Li2ZnMnF6 (space group R3); r2SCAN; volume 10.6 Å³/atom
vanadium nitride V3N2 (space group No. 12); r2SCAN; net magnetic moment 0.00 μB/atom
ordered HgSe0.5S0.5 (space group No. 156); r²SCAN+rVV10; bulk modulus 56 GPa
rubidium lithium beryllium telluride RbLiBeTe2 (space group No. 119); r²SCAN+rVV10 with the gap of HSE06, with independent particles; film's extinction coefficient k at 365 nm 0.16; film's refractive index n at 365 nm 2.86
Ag2TiTe3 (space group C2/m); r2SCAN; lattice thermal conductivity along a at 300 K by the Boltzmann equation in r2SCAN 0.79 W/(m K); lattice thermal conductivity along b at 300 K by the Boltzmann equation in r2SCAN 0.94 W/(m K); lattice thermal conductivity along c at 300 K by the Boltzmann equation in r2SCAN 0.71 W/(m K); free path beyond which half of the heat is carried at 300 K by the Boltzmann equation in r2SCAN 38.3 nm; mean lattice thermal conductivity with one isotope of each element at 300 K by the Boltzmann equation in r2SCAN 0.82 W/(m K); share of the heat-carrying phonons' scattering that is by four-phonon collisions at 300 K by the Boltzmann equation in r2SCAN 17.4 %
Ti2SnO6 (space group P-31m); HSE06; calculated band gap 3.47 eV
cubic Zn3N2; r2SCAN; lattice thermal conductivity along a at 300 K by the Boltzmann equation in r2SCAN 2.93 W/(m K); lattice thermal conductivity along b at 300 K by the Boltzmann equation in r2SCAN 2.93 W/(m K); lattice thermal conductivity along c at 300 K by the Boltzmann equation in r2SCAN 2.93 W/(m K); free path beyond which half of the heat is carried at 300 K by the Boltzmann equation in r2SCAN 35.6 nm; mean lattice thermal conductivity with one isotope of each element at 300 K by the Boltzmann equation in r2SCAN 2.96 W/(m K); share of the heat-carrying phonons' scattering that is by four-phonon collisions at 300 K by the Boltzmann equation in r2SCAN 9.0 %
calcium rhenium silicide CaRe2Si2 (space group No. 74); r2SCAN; formation energy -0.36 eV/atom
sodium gallium telluride NaGaTe2 (space group No. 140); r2SCAN; density 4.96 g/cm³; energy above competing phases 8 meV/atom; cohesive energy 2.83 eV/atom
Lu-Co-Be compound LuCo3Be2 (space group No. 191), (10-11) slab; PBEsol; surface energy 2.57 J/m2
hafnium palladium carbide Hf3PdC (space group No. 63), (1 3 0) slab; r2SCAN; work function 3.91 eV
Sr2Sb2O7 (space group No. 74), gap: G0W0; G₀W₀@r²SCAN; calculated least direct gap by G0W0, before the exciton 4.36 eV
magnesium beryllium telluride MgBe2Te3 (space group No. 36), temperature: 300; r2SCAN; lattice thermal conductivity in its best direction at 300 K by the Boltzmann equation in r2SCAN 18.36 W/(m K); mean lattice thermal conductivity with one isotope of each element at 300 K by the Boltzmann equation in r2SCAN 20.33 W/(m K); share of the heat-carrying phonons' scattering that is by four-phonon collisions at 300 K by the Boltzmann equation in r2SCAN 11.6 %; free path beyond which half of the heat is carried at 300 K by the Boltzmann equation in r2SCAN 122.6 nm; lattice thermal conductivity along a at 300 K by the Boltzmann equation in r2SCAN 15.45 W/(m K); lattice thermal conductivity along b at 300 K by the Boltzmann equation in r2SCAN 17.10 W/(m K)
calcium manganese phosphide CaMn2P2 (space group No. 164); r2SCAN; net magnetic moment 0.00 μB/atom
Sc-Ni-In compound Sc2Ni2In (space group No. 127); r²SCAN, from the Fermi surface; mean plasma frequency 3.34 eV
zirconium indium nitride Zr6In2N (space group No. 225); r2SCAN; width of the hyperbolic range of photon energy 0.00 eV; chroma C* 6; lightness L* 75.1; redness a* -1; yellowness b* -6; least plasma energy over polarisations 1.97 eV
K5Sn2 (space group R-3m); r²SCAN+rVV10; bulk modulus 13 GPa
chromium manganese boride CrMnB2 (space group No. 38); PBEsol; formation energy -0.53 eV/atom
YSb3Te6 (space group No. 160); HSE06; calculated least direct gap 0.69 eV
CsSbS2 (space group No. 14); Boltzmann equation in r²SCAN+rVV10; mean width of the phonons, as a share of their frequency, at 300 K by the Boltzmann equation in r2SCAN 8.97 %
strontium palladium arsenide SrPd3As2 (space group No. 12); r2SCAN; bulk modulus 102 GPa
LiAlSe2 (space group Pna21); HSE06; calculated least direct gap 4.17 eV; vs measured: band gap = 3.6 eV (powder, optical band gap)
yttrium aluminum nitride Y6Al2N (space group No. 225); r2SCAN; net magnetic moment 0.00 μB/atom
La-Co-In compound La4CoIn (space group No. 12); r²SCAN+rVV10; density 6.88 g/cm³; energy above competing phases 27 meV/atom; cohesive energy 4.35 eV/atom; states at Fermi level 0.84 per eV per atom
CuNH3Cl (space group No. 199); r²SCAN+rVV10; formation energy -0.53 eV/atom
ZrSi2O6 (space group No. 15); PBE0; band gap by PBE0 7.57 eV
yttrium gallium oxide Y3Ga5O12 (space group No. 230); r2SCAN; density 5.79 g/cm³; energy above competing phases -49 meV/atom; cohesive energy 5.85 eV/atom; vs measured: density = 5.73 g/cm³ (garnet)
La4Ga2Sn5 (space group C2/m), spin-orbit: if heavy; Eliashberg theory (on r²SCAN's linear response, with PBEsol's spin-orbit correction); superconducting temperature by isotropic Eliashberg theory 1.7 K; superconducting temperature by anisotropic Eliashberg theory in r2SCAN, with any correction for spin-orbit coupling 1.8 K; electron-phonon coupling λ 0.67; logarithmic mean energy of the phonons that couple in r2SCAN, with any correction for spin-orbit coupling 7.3 meV; Sommerfeld coefficient γ in r2SCAN, with any correction for spin-orbit coupling 19.67 mJ/(mol K²); London penetration depth without defects in r2SCAN, with any correction for spin-orbit coupling 94 nm
NiSeO4 (space group No. 63); HSE06; highest vibration at Γ, without the longitudinal shift, in HSE06 971 cm⁻¹; scattering efficiency of the strongest Raman line above 50 cm⁻¹ in HSE06 263.7 10⁻⁹ per cm and steradian; scattering efficiency of all the Raman lines above 50 cm⁻¹, longitudinal ones aside, in HSE06 730.2 10⁻⁹ per cm and steradian; share of the strongest Raman line in the spectrum's area, in HSE06 36 %
ordered Cd0.2Zn0.8S(11-21) surface (space group No. 156); r2SCAN (remark: may be polar); surface energy 0.51 J/m2
uranium zirconium carbide UZr5C6 (space group No. 12), (1 3 1) slab; r2SCAN; work function 3.26 eV
MnCuSr2O3S(1 0 1) surface (space group No. 129); r2SCAN; surface energy 0.86 J/m2